Au5Cu4Bi [P3m1] / vdW-DF-C09 (remark: doubtful: it includes the strain energy of another functional's geometry) / formation energy: 0.13 eV atom⁻¹
W4C3 [R-3m] / vdW-DF-cx / formation energy: 0.13 eV atom⁻¹
Y2ScIrGa3Sn2 [Amm2] / SevenNet-0 (machine-learned potential) (remark: doubtful: it relaxed to a cell whose proportions differ from the given one's by over 8%) / formation energy: -0.70 eV atom⁻¹
Mg2PtO4 [Cmmm] / HSE06 / formation energy: -1.90 eV atom⁻¹
Hf2ZrSe6 [R-3] / rMS-RPBEl (remark: doubtful: it includes the strain energy of another functional's geometry) / formation energy: -1.30 eV atom⁻¹
La2Ni4ZnGa3 [P-4m2] / GGA-PBEsol / formation energy: -0.51 eV atom⁻¹
WO3 [P6/mmm] / GGA-PBEsol / formation energy: -1.90 eV atom⁻¹ [measured: WO3 (P21/c): formation enthalpy -842.9 kJ/mol, or -2.184 eV/atom]
Pd5Cu3 [P63/mcm] / HSE06 / formation energy: -0.04 eV atom⁻¹
CuInSbTe4 [Imma] / r²SCAN+D4 / formation energy: -0.15 eV atom⁻¹
Fe2AlSe2 [I4/mmm] / PET-OMat-S (machine-learned potential) / formation energy: 0.01 eV atom⁻¹
Ru4Si3Ge [R3] / MACE-MPA-0 (machine-learned potential) / formation energy: -0.56 eV atom⁻¹
C18H14O2S2 [P-1] / LDA (remark: doubtful: it includes the strain energy of another functional's geometry) / formation energy: -0.06 eV atom⁻¹
PtZrSe3Te [Pm] / HSE06 (remark: doubtful: it includes the strain energy of another functional's geometry) / formation energy: -0.89 eV atom⁻¹
LiVPO5 [Aem2] / LDA (remark: doubtful: it includes the strain energy of another functional's geometry) / formation energy: -2.56 eV atom⁻¹
V4InAlC2 [P-6m2] / GGA-PBEsol / formation energy: -0.51 eV atom⁻¹
Pd4Se [P-421c] / LDA (remark: doubtful: it includes the strain energy of another functional's geometry) / formation energy: -0.05 eV atom⁻¹